Calculated properties

GW (G0W0 from r²SCAN) gives Sc2InAl2N5 (R3m) a computed E$_{gap}$ of 2.00 eV.

PBEsol gives Sr$_4$Sc$_4$In$_3$Ga (I4mm) (uniaxially strained by -1% along [110]) a lattice constant a of 6.882 Å, a c lattice constant of 15.28 Å, a density ρ of 4.335 g/cm^3, a mean nearest-neighbor separation of 3.023 Å, a smallest first-neighbour distance of indium of 2.938 Å and a largest In–ligand distance in the first coordination shell of 3.607 Å.

PET-OMat-S (machine-learned potential) predicts that CdAl$_2$SeTe$_3$ (P1) (uniaxially strained by +3% along [010]) has an average volume per atom of 32.4 Å³/atom.

PBEsol gives Sn (Pbam) (remark: without LO-TO splitting) a highest phonon wavenumber at q = 0 (without LO–TO splitting) of 196 1/cm. In experiments on Sn (beta-Sn, body-centred tetragonal, I41/amd), the highest zone-centre phonon is 125.1 cm⁻¹ (300 K, Raman scattering).

r²SCAN+SOC predicts that ZnRuGa (Cmcm) has a N(E) within ~0.2 eV of E$_F$ of 0.406 states/eV per atom.

MACE-MPA-0+D3(BJ) (machine-learned potential) gives ordered Mg$_{0.25}$Zn$_{0.75}$O (P$\bar{4}$m2) an E$_{form}$ of -1.89 eV atom⁻¹.

PBEsol+D3 predicts that In$_3$AlP$_3$As (Pmm2) has an average volume per atom of 24.2 Å³/atom.

PET-OMat-S (machine-learned potential) predicts that CdHgZn$_2$Te$_4$ (P3m1) (remark: without LO-TO splitting) has a highest phonon wavenumber at q = 0 (without LO–TO splitting) of 172 1/cm.

rigid-ion Morse (force field) predicts that rhombohedral Ca$_3$SiO$_5$ has an average volume per atom of 14.0 Å³/atom. In experiments on it, the volume is 13.10 Å³/atom (diffraction).

PET-OMAD-S+D3(BJ) (machine-learned potential) gives CuAlI4 (I-4) a C44 of 17.24 GPa, a ν$_H$ of 0.252, a polycrystalline longitudinal sound velocity of 2.490 km s⁻¹, a v$_t$ (polycrystal) of 1.433 km s⁻¹ and a Debye temperature from elastic constants of 149.9 K.

SevenNet-0 (machine-learned potential) gives Nb$_3$Ru$_4$Ag (I4/mmm) a C44 of 29.72 GPa, a ν$_H$ of 0.427, a polycrystalline longitudinal sound velocity of 4.729 km s⁻¹, a v$_t$ (polycrystal) of 1.688 km s⁻¹ and a Debye temperature from elastic constants of 226.0 K.

HSE06 predicts that AuAg$_4$Sn (C2/m) (remark: without LO-TO splitting) has a highest phonon wavenumber at q = 0 (without LO–TO splitting) of 144 1/cm.

r2SCAN gives Ba$_2$SrO$_3$ (Immm) (uniaxially strained by +3% along [010]) (remark: without LO-TO splitting) a highest phonon wavenumber at q = 0 (without LO–TO splitting) of 340 1/cm.

HSE03 gives In$_5$N$_2$As$_3$ (R3m) (at p = 3 GPa) a computed E$_{gap}$ of 0.00 eV.

PBEsol predicts that α-PbO2-type TiO$_2$ (remark: without LO-TO splitting) has a highest phonon wavenumber at q = 0 (without LO–TO splitting) of 806 1/cm. Experimentally, TiO2 (P42/mnm) has a highest zone-centre phonon of 828 cm⁻¹ (300 K, polarised Raman).

HSE06 gives CdZnSeTe (R3m) (biaxially strained by +1.6% in the (10$\bar{1}$0) plane, cell otherwise fixed) a computed E$_{gap}$ of 1.45 eV.

r²SCAN+SOC predicts that Au$_2$Ge$_2$BiSb (Pm) has a N(E) within ~0.2 eV of E$_F$ of 0.431 states/eV per atom.

PBEsol gives InN (P-6m2) a N(E) within ~0.2 eV of E$_F$ of 0.190 states/eV per atom and a ⟨v$_F$⟩ of 3.905 10⁵ m/s.

MACE-MPA-0 (machine-learned potential) gives Mg2ZnSn3O6 (Fmm2) an average volume per atom of 17.1 Å³/atom.

LAK gives AuNi5Sn2 (I4/mmm) an E$_{form}$ of 0.07 eV atom⁻¹.

CAM-B3LYP gives ordered PbS$_{0.6}$Se$_{0.4}$ (R$\bar{3}$m) (uniaxially strained by -3% along [0001]) a computed minimum direct energy gap of 3.138 eV, a strain energy of 4.668 meV/atom and a stress along the uniaxial loading direction (positive for tension) of -1.704 GPa.

PBEsol predicts that AuBiO2 (C2/m) (remark: doubtful) has a hole effective mass (harmonic mean over directions) of 1.442 m_e.

PBEsol gives La3PdAl3Si2 (P-62m) a compression modulus of 82 GPa.

rVV10 predicts that Zr4S5Se3 (Pm) has an E$_{form}$ of -1.56 eV atom⁻¹.

HSE06 gives Mn$_2$P (P4/nmm) (remark: not the ground state) a N(E) within ~0.2 eV of E$_F$ of 0.221 states/eV per atom, a spin polarization near E$_F$ of -18.67 % and a largest on-site spin moment of 4.402 μB. When Mn2P (hexagonal, P-62m) is measured, the ordered moment is 1.68 μB (for Mn, 4.2 K, Mn II site).

r²SCAN+rVV10 predicts that LiScPb$_2$O$_6$ (R3) has an electron effective mass of 0.41 m_e.

r²SCAN+D3(BJ)+SOC gives Y$_3$As$_2$ (R$\bar{3}$m) an average volume per atom of 27.5 Å³/atom.

r²SCAN+SOC predicts that La$_3$ScS$_6$ (P3m1) has an E$_{form}$ of -2.32 eV atom⁻¹.

r²SCAN-L predicts that HfZr$_3$CN$_3$ (Pm$\bar{3}$m) has an average volume per atom of 12.2 Å³/atom.

LDA predicts that Sr$_2$SeH$_2$ (I4/mmm) (applied [110]–[001] shear of +2.25%) has an ε$_s$ of 12.1.

PBEsol gives BaMg2P2O8 (R-3) (remark: without LO-TO splitting) a highest phonon wavenumber at q = 0 (without LO–TO splitting) of 1146 1/cm.

r²SCAN+SOC predicts that YV$_2$Ga$_2$ (I4/mmm) (at p = 15 GPa) has an average volume per atom of 15.7 Å³/atom.